1. TiCo2Ge [Fm-3m], +2% biaxial strain in the (110) plane: r2SCAN (remark: without LO-TO splitting) highest Γ-point phonon frequency 263 cm-1
2. Fe3PtNi2 [Cmmm]: HSE06 (remark: without LO-TO splitting) highest Γ-point phonon frequency 261 cm-1
3. tetragonal BeCdGe2P4 [I-4]: HSE06 (remark: without LO-TO splitting) highest Γ-point phonon frequency 531 cm-1
4. AuAgIn4 [P4/mmm]: r2SCAN (remark: without LO-TO splitting) highest Γ-point phonon frequency 147 cm-1
5. orthorhombic RuAgCu2 [Pmm2]: PET-OMAD-S (machine-learned potential) (remark: without LO-TO splitting) highest Γ-point phonon frequency 237 cm-1
6. rhombohedral Ga2PSb [R3m]: BEEF-vdW (remark: without LO-TO splitting) highest Γ-point phonon frequency 338 cm-1
7. tetragonal NbCoSi2 [P4/nmm]: PBEsol (remark: without LO-TO splitting) highest Γ-point phonon frequency 427 cm-1
8. zinc-blende InP, -1% biaxial strain parallel to (110): LDA (remark: without LO-TO splitting) highest Γ-point phonon frequency 314 cm-1; vs observed: unstrained InP (zinc blende (B3), F-43m): highest zone-centre phonon 306.9 cm⁻¹ (confocal micro-Raman)
9. tetragonal ZrZnIn2 [P4/mmm], pressure: 1.5 GPa: SevenNet-0 (machine-learned potential) (remark: without LO-TO splitting) highest Γ-point phonon frequency 176 cm-1
10. Nb6Cu3Ag [Amm2], -1.5% biaxial strain in the (010) plane: PBEsol (remark: without LO-TO splitting) highest Γ-point phonon frequency 260 cm-1
11. rhombohedral Sr2SSe [R-3m]: PBEsol (remark: without LO-TO splitting) highest Γ-point phonon frequency 208 cm-1
12. As2Sb2S3Te3 [R-3m]: r²SCAN+D3(BJ) (remark: without LO-TO splitting) highest Γ-point phonon frequency 270 cm-1